Computed values

At the DFT (PBEsol) level, Sn4PbSe5 (I4/m) shows a calculated density of 6.686 g/cm³, a mean nearest-neighbour (NN) spacing of 2.962 Å, a cell length a of 9.457 Å, a c of 5.982 Å and a mean distance between the lead site and the 5 closest atoms of 3.019 Å.
At the r2SCAN meta-GGA level, TiCo4Au (F-43m) (remark: doubtful) shows a cell volume per atom of 12.7 A^3/atom.
At the r2SCAN meta-GGA level, purple plague (AuAl2) (Fm-3m) (-1.5% biaxial strain parallel to (111)) shows a cell volume per atom of 17.8 A^3/atom. In the lab, unstrained AuAl2 (Fm-3m) shows a volume of 18.00 Å³/atom (diffraction).
According to DFT (PBEsol), CsRbV2N4 (F-43m) has a Δn (ne − no) of 0.000.
According to r²SCAN+rVV10, ZrHfMo intermetallic (I4mm) has an average DOS within approximately ±0.2 eV of the Fermi level of 1.395 states/eV per atom and an average Fermi velocity of 3.232 10⁵ m/s.
At the r²SCAN+rVV10 level, HfSe2 (R-3m) shows a cell volume per atom of 25.9 A^3/atom.
At the HISS level, PdNi2Al intermetallic (P4/mmm) ([001] axis strained by -1.5%, remaining dimensions unchanged) (remark: doubtful: it relaxed to a cell whose proportions differ from the given one's by over 8%) shows an average DOS within approximately ±0.2 eV of the Fermi level of 0.252 states/eV per atom, a spin polarization around the Fermi energy of -34.91 %, a max. atomic spin moment ms of 0.538 μ_B, an energy relative to the unstrained structure of 115.0 meV/atom and a uniaxial stress (+ tensile, − compressive) of 9.884 GPa.
At the r2SCAN meta-GGA level, Ge4SeTe3 (Cmmm) shows a lowest optical phonon frequency at Γ (imaginary shown as negative) of -119.7 cm-1.